When AlAs2Ga2P (space group P3m1, no. 156) is calculated with DFT-LDA (remark: doubtful: it includes the strain energy of another functional's geometry), the energy of formation is -0.41 eV per atom.
We ran PET-OMat-S (machine-learned potential) on GeNi2SiSr2 (space group Pmm2, no. 25) and found that its energy of formation is -0.44 eV per atom.
We ran vdW-DF-cx on CaCu3Zn2 (space group Cmmm, no. 65) and found that its energy of formation is -0.20 eV per atom.
We ran r2SCAN+D4 on Sb2SeTe2 (space group R-3m, no. 166) (remark: doubtful: it includes the strain energy of another functional's geometry) and found that its energy of formation is -0.15 eV per atom.
We ran DFT (PBE) on Sn4As3 (space group R-3m) (remark: doubtful: it includes the strain energy of another functional's geometry) and found that its energy of formation is -0.04 eV per atom.
We ran MACE-MPA-0 (machine-learned potential) on AlGaInO6Sc (space group Cm, no. 8) and found that its energy of formation is -2.64 eV per atom.
When AgAu3IrPt (space group P4mm, no. 99) is calculated with DFT-LDA, the energy of formation is 0.11 eV per atom.
When Ge5SiN8 (space group R-3m) is calculated with DFT-LDA (remark: doubtful: it includes the strain energy of another functional's geometry), the energy of formation is -0.62 eV per atom.
When a nanosheet of rhombohedral boron nitride (number of layers: 1) is calculated with rev-vdW-DF2, the energy of formation is -1.30 eV per atom.
We ran MACE-MPA-0 (machine-learned potential) on ScCrC2 (space group P63/mmc) and found that its energy of formation is -0.42 eV per atom.
In experiments on CdS (F-43m), the formation enthalpy is -147.6 kJ/mol, or -0.7651 eV/atom (powder, 298 K, oxide melt drop solution calorimetry). When cubic cadmium monosulfide (space group F-43m, no. 216) is calculated with rSCAN (remark: doubtful: it includes the strain energy of another functional's geometry), the energy of formation is -0.79 eV per atom.
We ran MACE-MPA-0 (machine-learned potential) on half-Heusler FeSbTa and found that its energy of formation is -0.17 eV per atom.
When GeO8Si2Sn (space group P1, no. 1) is calculated with PW91 (remark: doubtful: it includes the strain energy of another functional's geometry), the energy of formation is -2.11 eV per atom.
We ran DFT (r2SCAN) on Fe2Ni3 (space group Immm, no. 71) (remark: doubtful: it includes the strain energy of another functional's geometry) and found that its energy of formation is -0.09 eV per atom.
When PdSi2Ti (space group Pmc2_1, no. 26) is calculated with optB88-vdW (remark: doubtful: it includes the strain energy of another functional's geometry), the energy of formation is -0.36 eV per atom.
When a nanosheet of SeTeW (space group Pm, no. 6) (number of layers: 1) is calculated with DFT-LDA, the energy of formation is -0.18 eV per atom.